DFT results

Compound  Symmetry  System  Functional  Result  experiment
CsRbK2Nb4O12  I4/mmm  -  MACE-MPA-0 (machine-learned potential)  Hill shear modulus 102.3 GPa; Hill-averaged Young's modulus 252.7 GPa; highest Γ-point phonon frequency of the simulation cell 780.1 cm-1; VRH Poisson's ratio 0.235; polycrystalline longitudinal sound velocity 7.547 km s⁻¹; transverse sound velocity vt of the polycrystalline aggregate 4.441 km s⁻¹  -
NbWS4  P-6m2  neutral S vacancy (next to 3 Nb), 24-atom cell  PBE+D3(BJ)  D(E) averaged from about 0.4 eV below to about 0.4 eV above EF 0.281 states/eV per atom  -
thortveitite-type zinc pyrovanadate(110) slab  -  5.0 Å slab  GGA-PBEsol  specific surface energy 0.4 J/m2  -
GeSb2Se4  R3m  sheet, 1 layer  HSE  computed band gap 0.3 eV  -
2H-germanium carbide  -  -  HSE06@PBE  computed min. direct gap 3.877 eV  -
TiSi  -  (010) film, about 8 Å thick, with Ta for the outermost Ti  PW91  vacuum work function 4.0 eV  -
TiZrSi4  Pmmn, orthorhombic  -  DFT-LDA  ΔEf -0.7 eV atom⁻¹  -
InGaAlSb3  P3m1  (11-20) surface, 9.0 Å film  DFT-LDA  computed band gap 0.8 eV  -
ZnMg4O5  R-3m, rhombohedral  Cl_O (site 3 of 3), sublattice concentration 1/20  GGA-PBE  energy of substitution 5.3 eV  -
BaH2  Pnma  (010) surface, 6.2 Å film  GGA-PBEsol  conduction band minimum below the vacuum level 1.0 eV  -
dipotassium hexachlorotungstate(111) slab  Fm-3m, cubic  11.5 Å slab  GGA-PBE  vacuum work function 4.2 eV  -
B19 PdTi  Pmma, orthorhombic  -  GGA-PBE  volume 16 Å3/atom  PdTi (Pm-3m): volume = 16.08 Å³/atom (diffraction)